{"formula": "ordered Sc2RuIn0.5Al0.5", "sg": "Pmmm", "xc": "PW91", "cell volume per atom [Å³ per atom]": 18.9}
{"formula": "TaRu2", "sg": "Fd-3m", "xc": "PBEsol", "cell volume per atom [Å³ per atom]": 15.1}
{"formula": "GaP", "sg": "R-3m", "case": "(10-10) in-plane biaxial strain of -2.4%", "xc": "CHGNet 0.3.0 (machine-learned potential)", "cell volume per atom [Å³ per atom]": 20.6, "lab value": "unstrained GaP (F-43m): volume 20.24 Å³/atom (diffraction)"}
{"formula": "IrCo2Si6", "sg": "P-3m1", "xc": "LDA", "cell volume per atom [Å³ per atom]": 13.1}
{"formula": "Mg2HgSeTe2", "sg": "I-4m2", "case": "+2.4% biaxial strain in the (001) plane", "xc": "PBE", "cell volume per atom [Å³ per atom]": 32.9}
{"formula": "WGe2", "sg": "I4/mmm", "case": "at 3 GPa", "xc": "PW91", "cell volume per atom [Å³ per atom]": 15.3}
{"formula": "In4N3As", "sg": "Amm2", "case": "(010) in-plane biaxial strain of +2%", "xc": "PBE", "cell volume per atom [Å³ per atom]": 19.5}
{"formula": "ordered W0.5Mo0.5O3", "sg": "Pc", "xc": "PBE", "cell volume per atom [Å³ per atom]": 14.4}
{"formula": "FePtLiNi", "sg": "Pmmm", "xc": "PBE", "cell volume per atom [Å³ per atom]": 12.6}
{"formula": "Ag2NiSn", "sg": "P4/nmm", "xc": "PBEsol", "cell volume per atom [Å³ per atom]": 16.1}
{"formula": "Ti6CN5", "sg": "C2/m", "case": "(100) in-plane biaxial strain of +1%", "xc": "PBEsol", "cell volume per atom [Å³ per atom]": 9.5}
{"formula": "Zn6S3SeTe2", "sg": "P3m1", "xc": "MACE-MPA-0+D3(BJ) (machine-learned potential)", "cell volume per atom [Å³ per atom]": 22.8}
{"formula": "MoRu2IrO8", "sg": "Imm2", "case": "at 10 GPa", "xc": "r2SCAN", "cell volume per atom [Å³ per atom]": 10.4}
{"formula": "Si2CGe", "sg": "Cm", "case": "(010) in-plane biaxial strain of +2.4%", "xc": "PBEsol", "cell volume per atom [Å³ per atom]": 15.2}
{"formula": "Na2Li2TeSe3", "sg": "P3m1", "xc": "PET-MAD-S 1.6 (machine-learned potential)", "cell volume per atom [Å³ per atom]": 23.7}
{"formula": "ZnSnO2", "sg": "I4mm", "xc": "r2SCAN", "cell volume per atom [Å³ per atom]": 15.9}